{"compound": "In3PAs2", "space_group": "I-4m2", "system": "(100) surface, 6.4 Å film", "method": "hybrid DFT (HSE06)", "calculated E_g [eV]": 1.09, "measured": "bulk In3PAs2 (alloy, F-43m): band gap 0.7 eV (0 K, transmission edge and photoluminescence)"}
{"compound": "NaAsS2", "space_group": "Cc", "system": "neutral As-on-Na antisite, 32-atom cell", "method": "DD-RSH-CAM", "calculated largest spacing between adjacent energy levels near the Fermi level [eV]": 1.928, "calculated occupied-unoccupied gap [eV]": 1.928, "measured": "undoped NaAsS2 (P21/c): band gap 2.23 eV"}
{"compound": "Y₃FeAg", "space_group": "P2₁/m, #11", "system": "(0 1 0) face, 7.6-Å-thick slab", "method": "vdW-DF2", "N(E) within ~0.2 eV of E_F [states/eV per atom]": 1.077}
{"compound": "Y₆ZnSe₅", "space_group": "C2/m, #12", "method": "PET-MAD-S 1.6 (machine-learned potential)", "E_f [eV per atom]": -1.80}
{"compound": "Pd₆Ag₂Cu₃", "space_group": "R3̄m, #166", "system": "Pt atom occupying a Pd lattice site (Pt(Pd)) (next to 6 Cu and 6 Pd), 5.56% Pt doping", "method": "DFT (PBEsol)", "N(E) within ~0.4 eV of E_F [states/eV per atom]": 0.767}
{"compound": "Cu7Si", "space_group": "Immm", "method": "hybrid DFT (HSE06)", "V/N [A^3/atom]": 11.9}
{"compound": "CuAsO₂", "space_group": "P1̄, #2", "method": "HSE06+D3(BJ)", "remark": "doubtful: it includes the strain energy of another functional's geometry", "E_f [eV per atom]": -0.76}
{"compound": "Ta₃AgAu", "space_group": "I4mm, #107", "method": "hybrid DFT (HSE06)", "N(E) within ~0.4 eV of E_F [states/eV per atom]": 0.466, "mixing energy relative to Ta₃Ag₂ and Ta₃Au₂ in the I4/mmm structure [meV per atom]": -3.800}
{"compound": "ordered Y₂AgIn₀.₅Ga₀.₅", "space_group": "R3̄m, #166", "method": "DFT (PBEsol)", "N(E) within ~0.4 eV of E_F [states/eV per atom]": 0.793}
{"compound": "Sr2MgAu4Si3", "space_group": "P-4m2", "system": "Ge substituting for Si (4-fold site), 1 in 12", "method": "DFT (r2SCAN)", "ΔE_sub [eV]": -0.16}
{"compound": "Nb₂Sn", "space_group": "I4/mmm, #139", "method": "DFT (PBEsol)", "N(E) within ~0.4 eV of E_F [states/eV per atom]": 0.557}
{"compound": "Y₃RhIn₂Al₃", "space_group": "P6̄2m, #189", "method": "PET-MAD-S 1.6 (machine-learned potential)", "remark": "without LO-TO splitting", "highest-frequency Γ mode without LO–TO splitting [cm^-1]": 334}
{"compound": "Pu4SeS3", "space_group": "Pm-3m", "system": "neutral Se vacancy, 32-atom cell, from the pure elements", "method": "DFT (r2SCAN)", "E_form [eV]": 4.65}
{"compound": "Y₂Se₃", "space_group": "C2/c, #15", "system": "(0 1 0) face, 12.0-Å-thick slab", "method": "SevenNet-0+D3(BJ) (machine-learned potential)", "specific surface energy [J/m²]": 0.66}
{"compound": "Sr₂GaNbO₆", "space_group": "I4/m, #87", "system": "(1 0 0) face, 11.1-Å-thick slab", "method": "DFT (r2SCAN)", "calculated E_g [eV]": 3.24, "measured": "bulk Sr2GaNbO6 (I4/m): band gap 3.8 eV (powder, diffuse reflectance)"}
{"compound": "NaCl-type SnTe", "system": "Ni atom occupying a Sn lattice site (Ni(Sn)), substituted fraction x = 1/16", "method": "PBEsol+DMFT", "largest local d moment surviving at long times in the paramagnet [Bohr magnetons]": 0.011, "max. instantaneous d moment [Bohr magnetons]": 0.499}
{"compound": "ordered InP₀.₄As₀.₂Sb₀.₄", "space_group": "Cm, #8", "system": "neutral H at an interstitial site (Hᵢ), pure-element reservoirs, 30-atom supercell", "method": "GAM", "E_form [eV]": 0.88}
{"compound": "ZrB12", "space_group": "Fm-3m", "system": "(001) surface, 11.0 Å film", "method": "optB88-vdW", "remark": "doubtful: it includes the strain energy of another functional's geometry", "specific surface energy [J/m²]": 4.02}
{"compound": "CaMgAu₂", "space_group": "R3̄m, #166", "system": "(112̄0) face, 9.3-Å-thick slab", "method": "HSEsol", "N(E) within ~0.2 eV of E_F [states/eV per atom]": 0.368}
{"compound": "MgTe2", "space_group": "Pnnm", "system": "(010) surface, 14.1 Å film", "method": "hybrid DFT (HSE06)", "electron affinity [eV]": 3.81}
{"compound": "InAl₂BP₄", "space_group": "R3m, #160", "system": "Sn atom occupying an Al lattice site (Sn(Al)) (site 1 of 2), substituted fraction x = 1/8", "method": "DFT (r2SCAN)", "lattice parameter a [Å]": 3.810, "cell length c [Å]": 37.95, "mean dopant-site bond length (CN = 4) [Å]": 2.494, "volume change per atom [%]": 1.440}
{"compound": "Pt2PdAl", "space_group": "P4/mbm", "system": "Ir substituting for Pt, 1 in 16", "method": "BEEF-vdW", "N(E) within ~0.4 eV of E_F [states/eV per atom]": 0.548}
{"compound": "In₂Ga₃P₃S₃", "space_group": "Pmm2, #25", "method": "DFT (r2SCAN)", "m_h* (harmonic average over directions) [m_e]": 0.952, "G_H [GPa]": 29.06, "E_VRH [GPa]": 73.59, "Poisson's ratio from the Hill-averaged bulk and shear moduli": 0.266, "polycrystalline longitudinal sound velocity [km s⁻¹]": 4.721, "isotropic aggregate V_S [km s⁻¹]": 2.665}
{"compound": "Ti₃AgCu₄", "space_group": "Pmm2, #25", "system": "neutral Ag vacancy defect (Vac(Ag)), 32-site supercell", "method": "DFT (PBEsol)", "N(E) within ~0.4 eV of E_F [states/eV per atom]": 0.852}